SnZnSe2 (I4/mcm) by GGA-PBE → density of states N(E) averaged over approximately EF ± 0.4 eV 0.396 states/eV per atom
MoS2, 2D sheet by GGA-PBE → conduction band minimum below the vacuum level 4.28 eV
InCuO2 (R3m) by GGA-PBE → volume 14.3 A^3/atom [observed: InCuO2 (R-3m): volume 13.60 Å³/atom (diffraction)]
ordered Sn0.75Si0.25O2 (R-3) by GGA-PBEsol → C33 452.1 GPa, C44 97.77 GPa, Poisson's ratio νH in the Hill approximation 0.286, longitudinal wave speed cL in a polycrystal 7.460 km/s, polycrystalline shear wave velocity 4.084 km/s, Debye temperature (elastic) 626.8 K
AlSc3GaN5 (Cm) by PET-OMAD-S (machine-learned potential) → lowest zone-center optical phonon frequency (negative if imaginary) 130.1 cm⁻¹
B1 AgF by GGA-PBEsol → theoretical density 7.255 g cm⁻³, mean nearest-neighbour (NN) spacing 2.440 Å, lattice constant a 4.879 Å, average of the 6 shortest interatomic distances from the F site 2.440 Å [observed: density 7.076 g/cm³ (293 K), a = 4.92 Å (rocksalt, 298 K)]
SnHf3O8 (Pm-3m) by r²SCAN → theoretical bandgap 1.16 eV
Pd5Sr (P6/mmm) by vdW-DF-cx (remark: doubtful) → density of states at the Fermi energy 0.905 states/eV per atom
TaScO4 (P-4m2), at the lattice parameters of YTaO4 by MS2 (remark: doubtful) → average electron effective mass 0.71 m_0
Zn2Mg2STe3 (Pm), (001) biaxial strain, ε = +1.6% by GGA-PBEsol → theoretical bandgap 0.54 eV
Al3Mn (Pm-3m) by r²SCAN → density of states N(E) averaged over approximately EF ± 0.2 eV 0.460 states/eV per atom, average vF 6.756 10⁵ m/s, near-EF spin polarization -8.48 %, highest spin moment of any atom 3.291 Bohr magnetons
Ti2Zr3Pb5O15 (R3m), (0001) biaxial strain, ε = +2.4% by DFT-LDA → theoretical direct band gap 2.506 eV
Cu5IrWTi3 (Amm2), P = 6 GPa by DFT-LDA → volume 12.7 A^3/atom
ordered TiSi0.5Ge0.5 (Pmmm), (001) biaxial strain, ε = +3% by GGA-PBEsol → density of states N(E) averaged over approximately EF ± 0.2 eV 0.570 states/eV per atom, mean in-plane normal stress in the tension-positive convention 4.765 GPa
Co2Ni2PbGe (P3m1) by GGA-PBEsol → lattice constant a 4.022 Å, c-axis length 5.553 Å, theoretical density 10.99 g cm⁻³, mean nearest-neighbour (NN) spacing 2.380 Å, shortest Ge–X distance (X in the first shell) 2.270 Å, longest Ge–neighbour distance in the first coordination sphere 2.440 Å
W2S3Se (P3m1), +1.2% biaxial strain in the (0001) plane by PBE+D3(BJ) (remark: doubtful) → static k value 12.3
Ti2CN (P4/mmm) by SevenNet-l3i5 (machine-learned potential) → arithmetic mean of the Voigt and Reuss shear moduli 161.1 GPa, E_Hill 400.6 GPa, C11 463.4 GPa, C12 159.2 GPa, C13 147.1 GPa, C33 510.7 GPa [observed: Ti2CN (alloy, Fm-3m): Young's modulus 430 GPa (sound velocity)]
Co3Ni2Si10 (C2/m), -3% uniaxial strain along [010] by GGA-PBE → lattice constant a 12.67 Å, cell parameter along the b axis 3.686 Å, c-axis length 9.370 Å, theoretical density 4.971 g cm⁻³, mean nearest-neighbour (NN) spacing 2.304 Å, shortest Ni–X distance (X in the first shell) 2.315 Å
Al3GaB2As6 (Cm), (001) biaxial strain, ε = -1.5% by rSCAN → direction-averaged hole mass mh (harmonic mean) 0.251 m_0
ordered Ga0.5Al0.5As (P-4m2) by GGA-PBEsol → lowest zone-center optical phonon frequency (negative if imaginary) 71.26 cm⁻¹
ZnHgSeTe (P2) by HSE06@PBE → theoretical direct band gap 0.756 eV
B1 BaTe, +1.2% axial strain in the [001] direction by PBEsol0 → theoretical direct band gap 3.354 eV
Ge2SbGaTe5 (P3m1), (0001) biaxial strain, ε = +2% by rev-vdW-DF2 → lattice constant a 4.278 Å, c-axis length 16.30 Å, theoretical density 6.263 g cm⁻³, mean nearest-neighbour (NN) spacing 2.947 Å, shortest Sb–X distance (X in the first shell) 3.017 Å, longest Sb–neighbour distance in the first coordination sphere 3.209 Å
Zr2PtNi (Amm2), +1.5% biaxial strain in the (001) plane by r²SCAN → density of states N(E) averaged over approximately EF ± 0.2 eV 0.594 states/eV per atom, average vF 3.616 10⁵ m/s
Co9TiTa2 (P-3m1), uniaxial [0001] strain of +2.4%, laterally clamped by GGA-PBE → density of states N(E) averaged over approximately EF ± 0.4 eV 1.246 states/eV per atom, uniaxial stress (+ tensile, − compressive) 10.15 GPa
tetragonal LaOCl, (100) biaxial strain, ε = +4.5% by GGA-PBE → strain-induced change in total energy 24.67 meV per atom, mean in-plane normal stress in the tension-positive convention 4.126 GPa
Fe7BaO9 (Pmm2) by PBE+U → lattice constant a 4.053 Å, cell parameter along the b axis 4.077 Å, c-axis length 12.47 Å
BiYTe3 (R3m), +1.6% (0001) biaxial strain, out-of-plane dimension fixed by PBE+D3(BJ) → strain-induced change in total energy 4.251 meV per atom, mean in-plane normal stress in the tension-positive convention 1.257 GPa
GeP, 2D sheet, in-plane strain: +1.5%, biaxial by r²SCAN+D3(BJ) → theoretical bandgap 1.94 eV
InNbO2Te2 (P21), +1% uniaxial strain along [001] by GGA-PBEsol → volume 20.7 A^3/atom
TaS2, sheet, +0.8% biaxial strain in its plane by GGA-PBEsol → vacuum work function 5.99 eV
wurtzite LiCl by r²SCAN+D4 → theoretical bandgap 6.70 eV [observed: LiCl (Fm-3m): band gap 9.4 eV]